Calculated properties

compound; symmetry; case; measured; functional; result
MoIrPt2; #12; -; -; r²SCAN; formation energy from the elements -0.3 eV/atom
ZrCuSi; Pnma; (102) surface; -; r²SCAN; electron work function 3.9 eV
ZnIn(PO4)(SO4); I-4m2; -; -; HSE; computed smallest direct band-gap energy Eg,dir 5.37 eV
Sc3Mn18Sn19; C2/m; -; -; r²SCAN; formation energy from the elements -0.1 eV/atom
Fe3CuAl4; #1; -; -; r²SCAN; V/N 13 A^3/atom
zinc-blende ZnO(110) surface; -; -; -; r²SCAN; specific surface energy 1.1 J/m^2
VIrGe; #216; -; -; r²SCAN; V/N 16 A^3/atom
SrCa2GeI2; C2; -; -; G0W0 with spin-orbit coupling; computed bandgap 1.4 eV
wurtzite zinc sulphide; -; -; band gap 3.91 eV (2H, 2 K, gap at Gamma); HSE; computed smallest direct band-gap energy Eg,dir 3.49 eV
CaScS2; #166; -; -; GGA-PBEsol; V/N 19 A^3/atom
lead(II) oxide (PbO); #39; -; "PbO (litharge, P4/nmm): density 9.14 g/cm³ (printed as specific gravity); PbO (phase not stated): cohesive energy 661.5 kJ/mol (standard enthalpy of atomisation at 298 K)"; r2SCAN+rVV10; "ρ 9.77 g/cm3; formation energy with respect to competing phases 24 meV per atom; atomization energy per atom 4.22 eV/atom"
CaScHf3N5(301) surface; #12; -; -; r²SCAN; specific surface energy 1.4 J/m^2
CsBeSi3P5; #15; -; -; r2SCAN+rVV10; magnetic moment per atom 0.0 Bohr magnetons per atom
orthorhombic perovskite CaCrO3; -; -; -; r²SCAN; V/N 10 A^3/atom
NiGaGe(11-20) surface; #166; spin-unpolarized; -; r²SCAN; electron work function 4.7 eV
L21 Fe2MnSi; -; -; saturation moment per atom 0.4625 μB (2 K, spontaneous magnetization); r²SCAN; "largest local moment 2.75 μB; μ_0M_s 0.00 T; magnitude of the spin polarisation of the Fermi-level density of states 0.00 %; energy advantage of parallel spin alignment over the best alternative arrangement -49 meV per magnetic atom"